Simulation summary

DFT-HSE06 gives Rb₂LiRhBr₆ (space group P3̄m1) a calculated band gap of 2.83 eV.
DFT-PBE predicts that Sc4CuTe2 (space group I4/mcm) has an energy of formation of -0.68 eV/atom.
r²SCAN+U predicts that Li₂AlMoO₄ (space group Pc) has a volume of 9.1 Å³/atom.
r²SCAN+rVV10 gives Mg2Cd3S5 (space group R3m) a volume of 24.0 Å³/atom.
r²SCAN+U predicts that Y2ZnFeO6 (space group P21/c) has a largest atomic moment of 3.40 μB, a magnetisation of 0.41 T and a lead of parallel spins over the best other order of 6 meV per magnetic atom.
DFT-HSE06 gives AuICl (space group Ibam) a calculated least direct gap of 1.28 eV.
DFT-r2SCAN gives Mn₃OsN (space group Pm3̄m) an energy of formation of -0.23 eV/atom.
r²SCAN+U predicts that Cs₄Fe₃I₅O₂₄ (space group P2) has an energy of formation of -0.96 eV/atom.
DFT-r2SCAN gives Mn₄Bi₃Sb (space group P6₃/mmc) an energy of formation of -0.09 eV/atom.
DFT-r2SCAN predicts that KNa2BiF6 (space group Pmn21) has a net moment of 0.00 μB/atom.
r²SCAN+rVV10 predicts that a (110)-oriented surface of NbTc₂Sb (space group Fm3̄m) has a surface energy of 2.40 J/m2.
r²SCAN+rVV10 predicts that NdAlTeO₆ (space group P312) has a volume of 12.5 Å³/atom.
Experiment gives Tl3TaS4 (I-43m) a band gap of 2.6 eV. DFT-HSE06 predicts that Tl₃TaS₄ (space group P6₃) has a calculated band gap of 3.51 eV.
DFT-r2SCAN gives LiAl(CO3)2 (space group R-3) a volume of 8.7 Å³/atom.
Experimentally, CuAlS2 (I-42d) has a volume of 18.38 Å³/atom (diffraction). DFT-PBE predicts that chalcopyrite copper aluminum sulfide has a volume of 18.8 Å³/atom.
Measurements on NaV2O5 (Pmmn) find an optical gap of 0.9 eV (single crystal, 300 K, ellipsometry). DFT-HSE06 predicts that alpha′-NaV₂O₅ has a calculated band gap of 1.56 eV.
DFT-HSE06 predicts that NaMnF3 (space group P1) has a largest atomic moment of 4.26 μB, a magnetisation of 0.58 T and a lead of parallel spins over the best other order of -8 meV per magnetic atom.
r²SCAN+U+rVV10 predicts that chromium antimonate (space group P4̄2₁m) has a density of 6.11 g/cm³ and an energy above competing phases of -115 meV/atom.
DFT-HSE06 gives Li₂BO₂F (space group Pmc2₁) a volume of 9.6 Å³/atom.
DFT-r2SCAN predicts that Ba₂H₃PO₄(HPO₃)₂ (space group P1) (spin-paired calculation) has an energy of formation of -2.13 eV/atom.
DFT-r2SCAN gives rubidium tetrafluoroaluminate (space group P4/mmm) a calculated least direct gap of 8.49 eV.
HSEsol predicts that KYTe₂ (space group R3̄m) has an energy of formation of -1.62 eV/atom.
DFT-HSE06 predicts that W₂MoTe₆ (space group P6̄2m) has a calculated band gap of 1.39 eV.
DFT-r2SCAN predicts that Hf₂SnO₆ (space group P4₂/mnm) has an energy of formation of -3.11 eV/atom.